Simulation summary

Sr2Mn3As2O2 (C2/m) / PBEsol / density of states within about 0.4 eV of the Fermi level 0.504 states/eV per atom / spin polarisation near the Fermi level -23.80 % / largest spin moment on one atom 3.269 μB; vs expt.: Sr2Mn3As2O2 (I4/mmm): ordered moment = 3.5 μB (for Mn, 4 K, neutron powder diffraction)
Hf<sub>4</sub>V<sub>3</sub>Fe<sub>3</sub>W<sub>2</sub> (R-3m) / PBEsol+DMFT / largest lasting moment of a d shell in the paramagnet 0.754 μB / largest instantaneous moment of a d shell 1.961 μB / mass enhancement of the quasiparticles 1.533
D019 MoCo<sub>3</sub>, nickel-on-molybdenum substitution (NiMo), substituted fraction x = 1/6 / r²SCAN (remark: doubtful) / density of states within about 0.4 eV of the Fermi level 0.836 states/eV per atom / spin polarisation near the Fermi level -25.81 % / net spin moment of the cell 15.72 μB / largest spin moment on one atom 1.235 μB
Sc<sub>8</sub>C<sub>3</sub>O (R-3m) / LDA / density of states within about 0.4 eV of the Fermi level 0.763 states/eV per atom
RuRhPtAl3 (Amm2), (010) surface, 4.2 Å film / HSEsol / density of states within about 0.2 eV of the Fermi level 0.416 states/eV per atom
InGa5TeSe2S3 (Cm) / PBEsol+D3(BJ) (remark: doubtful: it includes the strain energy of another functional's geometry) / energy of mixing from InGa5TeSe5 and InGa5TeS5 in the Cm structure 3.626 meV/atom
(1 0 1)-oriented YScAs surface (P4/nmm), t<sub>film</sub> = 10.8 Å / HSE06 (remark: doubtful: it includes the strain energy of another functional's geometry) / surface energy 1.62 J/m2
(0 0 1)-oriented CrSbS<sub>3</sub> surface (Pnma), t<sub>film</sub> = 12.5 Å / PET-OMat-S (machine-learned potential) / surface energy 0.10 J/m2
(0 1 0)-oriented YIrGe surface (Pnma), t<sub>film</sub> = 4.3 Å / PBEsol / surface energy 1.57 J/m2
Mg<sub>3</sub>ZnCd<sub>6</sub>S<sub>2</sub>Te<sub>8</sub> (P1) / r²SCAN / hole mass (harmonic mean over directions) 0.479 m_e / energy of mixing from Mg2Cd3STe4 and Zn2Cd3STe4 in the Imm2 structure 1.278 meV/atom
(0 1 0)-oriented Sc<sub>3</sub>P surface (Pnma), t<sub>film</sub> = 4.1 Å / HSE06 / work function 3.14 eV
SrSnO<sub>3</sub> (C222<sub>1</sub>) / HSE06 / lattice constant a 5.777 Å / lattice constant b 10.03 Å / lattice constant c 9.755 Å
Ni2SnO4 (Fd-3m) / r²SCAN / bulk modulus 188 GPa
(1 0 0)-oriented Pt<sub>7</sub>Ag<sub>5</sub> surface (P2/m), t<sub>film</sub> = 11.9 Å / BLYP (remark: doubtful: it includes the strain energy of another functional's geometry) / surface energy 0.99 J/m2
(0 1 0)-oriented P<sub>4</sub>N<sub>6</sub>O surface (Pnnm), t<sub>film</sub> = 10.3 Å / HISS / calculated band gap 4.40 eV
ScInAlN<sub>3</sub> (P3m1), zinc-on-indium substitution (ZnIn) (site 1 of 2), substituted fraction x = 1/6 / LDA (remark: doubtful: it includes the strain energy of another functional's geometry) / substitution energy 0.97 eV
Nb4WMo5 (P4/mmm), (110) surface, 9.0 Å film / r2SCAN+SOC (remark: doubtful) / density of states within about 0.2 eV of the Fermi level 0.707 states/eV per atom
Zr5Sb3As (P63/mcm), P substituting for Sb, 1 in 12 / r²SCAN / lattice constant a 8.594 Å / lattice constant c 5.916 Å / mean distance from the doped site to its 13 nearest neighbours 3.139 Å / change in volume per atom -1.305 %
SrInAlTe<sub>4</sub> (P4/nbm) / r²SCAN / mean electron mass 0.24 m_e
Hf<sub>3</sub>Te (I-4) / r²SCAN / lattice constant a 11.22 Å / lattice constant c 5.595 Å / density 12.51 g/cm³ / mean distance to the nearest neighbour 2.870 Å / mean distance from Te to its 9 nearest neighbours 2.930 Å
TiCuAg<sub>3</sub>Al (Amm2) / r²SCAN / mean distance from Ag to its 14 nearest neighbours 2.917 Å
MnAl (P4/mmm), mercury-on-aluminum substitution (HgAl), substituted fraction x = 1/16 / PBEsol / substitution energy 1.65 eV
(0 1 0)-oriented MnP-type VS surface, t<sub>film</sub> = 4.7 Å / HSE06 (remark: doubtful) / largest spin moment on one atom 2.119 μB
(1 0 0)-oriented ZrIrCu surface (Cmcm), t<sub>film</sub> = 8.4 Å / MACE-MPA-0 (machine-learned potential) / surface energy 1.77 J/m2
SrAl<sub>2</sub>Te<sub>4</sub> (I422), neutral vacant strontium site (VSr), 28-site supercell, all Δμ = 0 relative to the elemental phases / HSE06 (remark: doubtful: it includes the strain energy of another functional's geometry) / defect formation energy 6.20 eV
Bi2O2Se (I4/mmm) / HSE06 / calculated widest gap near the Fermi level 1.103 eV / calculated gap between filled and empty levels 1.103 eV
Ta<sub>2</sub>CSb<sub>2</sub> (R-3m), tungsten-on-tantalum substitution (WTa), substituted fraction x = 1/14 / rVV10 / density of states within about 0.4 eV of the Fermi level 0.467 states/eV per atom
Ta<sub>2</sub>MoCo<sub>8</sub>Ni (P3m1), neutral vacant tantalum site (VTa) (next to 10 Co, 3 Ni and 3 Ta), 36-site supercell, all Δμ = 0 relative to the elemental phases / PET-OMat-S (machine-learned potential) / defect formation energy 3.33 eV
MgFeO<sub>2</sub> (P4/mmm) / PBEsol+SOC / calculated band gap 0.00 eV
ScMnGe (I4/mmm) / r²SCAN / density of states within about 0.4 eV of the Fermi level 0.733 states/eV per atom / spin polarisation near the Fermi level -24.42 % / largest spin moment on one atom 3.909 μB
(11-20)-oriented NaNiO<sub>6</sub>I surface (P312), t<sub>film</sub> = 9.9 Å / HISS / net moment 0.11 μB/atom
BaSrUCoO6 (F-43m) / HSE06 (remark: doubtful: the cell and its end members may not have kept one structure) / energy of mixing from Ba2UCoO6 and Sr2UCoO6 in the Fm-3m structure 4.177 meV/atom